We ran vdW-DF2 on hexagonal LuCo3B2 (space group P6/mmm) and found that its atomic volume is 11.3 Å³/atom. Experimentally, it has a volume of 10.77 Å³/atom (diffraction). We ran DFT-r2SCAN on Mn5Si3-type Y5Si3 and found that its atomic volume is 24.8 Å³/atom.